First-principles data

- triclinic Ca7CoNb8F48 (No. 2): r²SCAN volume per atom 17.2 Å3/atom
- rhombohedral Ag3BiCl6 (No. 148): optB86b-vdW volume per atom 25.7 Å3/atom
- hexagonal Sc4TaN5 (No. 194): r²SCAN volume per atom 11.1 Å3/atom
- InMo3Se3 (P63/m): r²SCAN volume per atom 22.8 Å3/atom
- LiSm2IrO6 (P21/c): r²SCAN volume per atom 11.7 Å3/atom; vs experimental value: volume 11.79 Å³/atom (diffraction)
- orthorhombic Ba2GeO4 (No. 33): r²SCAN+rVV10 volume per atom 16.7 Å3/atom
- Bi4SiSe7 (P-3m1): r²SCAN+D4 volume per atom 27.9 Å3/atom
- tetragonal SrNdCrO4 (No. 107): HSE volume per atom 12.9 Å3/atom
- tetragonal Rh3Pd (No. 123): r²SCAN volume per atom 14.0 Å3/atom
- hexagonal Rh6Sn5B2 (No. 189): r²SCAN volume per atom 16.2 Å3/atom; vs experimental value: volume 15.92 Å³/atom (diffraction)
- triclinic YAl31C16Se8S8 (No. 1): r²SCAN volume per atom 16.1 Å3/atom
- monoclinic Cu2ScTe3 (No. 12): r²SCAN volume per atom 25.2 Å3/atom
- orthorhombic Sc10Ga3Sb3 (No. 38): r²SCAN volume per atom 21.9 Å3/atom
- trigonal Sc2Pd3Sn (No. 164): r²SCAN volume per atom 17.7 Å3/atom
- monoclinic PdRh2Nb4Se12 (No. 12): r²SCAN+rVV10 volume per atom 21.9 Å3/atom
- cubic Cd4SeS3 (No. 215): r²SCAN+rVV10 volume per atom 25.8 Å3/atom
- AgSbTe (C2/m): HSE volume per atom 29.9 Å3/atom
- rhombohedral LiSr2Rh (No. 160): r²SCAN+rVV10 volume per atom 31.1 Å3/atom
- hexagonal Ca3Au2Cd3 (No. 189): r²SCAN volume per atom 25.2 Å3/atom
- AgGaP2S6 (C2): r²SCAN+D4 volume per atom 20.6 Å3/atom
- orthorhombic Ta3N5: r²SCAN volume per atom 12.8 Å3/atom; vs experimental value: volume 12.73 Å³/atom (diffraction)
- rock-salt HfN (Fm-3m): r²SCAN volume per atom 11.6 Å3/atom; vs experimental value: volume 11.53 Å³/atom (diffraction)
- Aurivillius-phase SrBi2Ta2O9 (No. 36): HSE volume per atom 14.0 Å3/atom; vs experimental value: volume 13.64 Å³/atom (diffraction)
- triclinic Pm15LuSe8O48 (No. 1): r²SCAN volume per atom 12.9 Å3/atom
- LiZr3Te6 (P-3m1): r²SCAN+D4 volume per atom 28.8 Å3/atom
- tetragonal LiRhSi (No. 129): r²SCAN volume per atom 16.1 Å3/atom
- tetragonal HfTaGe (No. 139): r²SCAN volume per atom 18.2 Å3/atom
- Ti6C (P-31c), no spin: r²SCAN volume per atom 15.8 Å3/atom
- orthorhombic Hf4SiN2H (No. 63): r²SCAN volume per atom 13.0 Å3/atom
- monoclinic NbFe3Al2 (No. 12): r²SCAN volume per atom 13.2 Å3/atom
- monoclinic Sr3Ga2As4 (No. 15): r²SCAN volume per atom 27.1 Å3/atom
- tetragonal ZrPd2 (No. 139): r²SCAN volume per atom 17.2 Å3/atom